Computed values

Compound & Space group & System & Theory & Remark & Result & observed \\
\hline
monoclinic HgZnS₂ & Cm, no. 8 & -0.75% (010) biaxial strain & Stillinger-Weber (force field) & - & cell volume per atom 22.2 Å^3/atom & - \\
tetragonal niobium arsenide & I4₁md, no. 109 & +1.5% (100) biaxial strain & PW91 & - & theoretical energy band gap 0.00 eV & unstrained NbAs (I41md): band gap = 0 eV (metallic, no gap) \\
full-Heusler NbFe₂Al & Fm3̄m, no. 225 & - & DFT (PBEsol) & - & cell volume per atom 12.5 Å^3/atom & - \\
tetragonal MoNbCo₆ & P4/mmm, no. 123 & - & PET-OMat-S (machine-learned potential) & - & G_Hill 116.9 GPa; isotropic Young's modulus in the Voigt–Reuss–Hill (VRH) scheme 296.8 GPa; elastic stiffness coefficient c11 319.1 GPa; elastic stiffness coefficient c12 165.1 GPa; elastic stiffness coefficient c13 161.5 GPa; elastic stiffness coefficient c33 321.3 GPa & - \\
Si2Sb2O & I4/mmm & - & MACE-MPA-0 (machine-learned potential) & - & formation enthalpy -0.40 eV atom⁻¹ & - \\
rhombohedral Hf₂ZrTiO₈ & R3m, no. 160 & 4 GPa & PET-OMAD-S (machine-learned potential) & - & cell volume per atom 10.1 Å^3/atom & - \\
cubic sodium hexafluoroarsenate & Fm3̄m, no. 225 & - & DFT (LDA) & - & theoretical smallest direct gap 5.223 eV & - \\
monoclinic Mg₂SiGeO₆ & Cm, no. 8 & - & DFT (PBE) & - & unit-cell edge length a 11.03 Å; cell parameter along the b axis 2.911 Å; lattice constant c 6.437 Å; volumetric mass density 4.090 g/cm³; mean nearest-neighbour distance 1.829 Å; β (conventional cell) 105.5 degrees & - \\
tetragonal VNbO₄ & I4̄m2, no. 119 & - & DFT (PBE) & - & net magnetic moment μ 0.31 μB/atom & - \\
trigonal Sn₇Si₅ & P3m1, no. 156 & 1.5 GPa & DFT (PBEsol) & - & average DOS within approximately ±0.4 eV of the Fermi level 0.202 states/eV per atom & - \\
tetragonal Ba₄PbO₅ & I4/mmm, no. 139 & - & SevenNet-0 (machine-learned potential) & - & G_Hill 30.36 GPa; isotropic Young's modulus in the Voigt–Reuss–Hill (VRH) scheme 78.86 GPa; elastic stiffness coefficient c11 103.3 GPa; elastic stiffness coefficient c12 48.05 GPa; elastic stiffness coefficient c13 44.13 GPa; elastic stiffness coefficient c33 108.7 GPa & - \\
wurtzite SiGe & - & uniaxial strain ε = +2.4% along [112̄0] & DFT (r2SCAN) & - & cell volume per atom 21.8 Å^3/atom & - \\
cubic LiRhIn₂ & Fm3̄m, no. 225 & - & DFT (PBE) & - & average DOS within approximately ±0.2 eV of the Fermi level 0.385 states/eV per atom; Fermi-surface average of v_F 8.761 10⁵ m/s; G_Hill 37.20 GPa; isotropic Young's modulus in the Voigt–Reuss–Hill (VRH) scheme 98.05 GPa; elastic stiffness coefficient c11 112.2 GPa; elastic stiffness coefficient c12 78.63 GPa & - \\
Pb3HfZr2O9 & Cmmm & - & HSE06@PBE & - & theoretical smallest direct gap 3.547 eV & - \\
tetragonal PbTiO3 & P4mm & - & DFT (PBEsol) & - & theoretical energy band gap 1.91 eV & - \\
monoclinic Cd₃AlGaSnO₈ & Cm, no. 8 & +1% (010) biaxial strain & DFT (PBE) & doubtful & hole conductivity effective mass (directional harmonic mean) 2.527 mₑ & - \\
titanium nitride & - & [001] axis strained by +2%, remaining dimensions unchanged & PBE+D3(BJ)-ATM & without LO-TO splitting & highest-frequency Γ mode without LO–TO splitting 528 1/cm & - \\
tetragonal NbZrO₄ & P4̄m2, no. 115 & -0.5% (110) biaxial strain & DFT (PBE) & - & cell volume per atom 11.1 Å^3/atom & - \\
tetragonal scandium niobate & P4̄m2, no. 115 & - & DFT (LDA) & - & theoretical energy band gap 1.77 eV & ScNbO4 (monoclinic wolframite-type, P2/c): band gap = 4.8 eV (powder, UV-vis diffuse reflectance) \\
Ag6SiWO8 & R3 & - & DFT (PBE) & - & m_e* 0.54 mₑ & - \\
Fe2Co3Ni3 & P4mm & - & DFT (PBEsol) & - & average DOS within approximately ±0.2 eV of the Fermi level 0.811 states/eV per atom; spin polarization near E_F -53.49 %; largest on-site spin moment 2.666 Bohr magnetons & - \\
BaGdSi4 & Immm & - & DFT (PBEsol) & - & unit-cell edge length a 3.910 Å; cell parameter along the b axis 7.407 Å; lattice constant c 9.013 Å; volumetric mass density 5.178 g/cm³; mean nearest-neighbour distance 2.645 Å; shortest Gd nearest-neighbour distance 3.101 Å & - \\
AlB2 & P6/mmm & +0.75% biaxial strain in the (10-10) plane & WC & - & lowest zone-centre optic mode frequency (negative when imaginary) 287.1 1/cm & - \\
orthorhombic La₂AlInGeSi & Imm2, no. 44 & - & PET-OMat-S (machine-learned potential) & - & cell volume per atom 24.7 Å^3/atom & - \\
Ga2SeTe2 & - & sheet & DFT (LDA) & doubtful & WF 5.43 eV & - \\
Zn2GeP2Br2 & C2 & on the lattice of Zn2GeP2I2 & HSE06@PBE & - & theoretical energy band gap 1.71 eV & - \\
monoclinic FeNiP & Pm, no. 6 & -1% (010) biaxial strain & DFT (PBE) & - & largest on-site spin moment 1.971 Bohr magnetons; strain energy E_s 2.314 meV/atom; mean in-plane normal stress in the tension-positive convention -3.365 GPa & - \\
B1 silicon carbide & - & +3% (001) biaxial strain & non-SCC DFTB (tight binding) & - & cell volume per atom 12.0 Å^3/atom & unstrained SiC (27-layer polytype, R3m): volume = 10.34 Å³/atom (diffraction) \\
GaAl3O6 & Cm & - & DFT (PBEsol) & - & formation enthalpy -2.72 eV atom⁻¹ & - \\
tetragonal HfTa₂Nb₂N₅ & I4/mmm, no. 139 & ordered, space group I4mm, 0% unlike pairs & DFT (PBEsol) & - & average DOS within approximately ±0.4 eV of the Fermi level 0.356 states/eV per atom & - \\
TiNiCu & I4mm & - & DFT (r2SCAN) & - & average DOS within approximately ±0.2 eV of the Fermi level 0.404 states/eV per atom; Fermi-surface average of v_F 3.999 10⁵ m/s & - \\
monoclinic HZO & Pc, no. 7 & -4.5% (001) biaxial strain & DFT (PBEsol) & - & maximum distance from Hf to its first-shell neighbors 2.169 Å; strain perpendicular to the (001) plane 3.400 % & - \\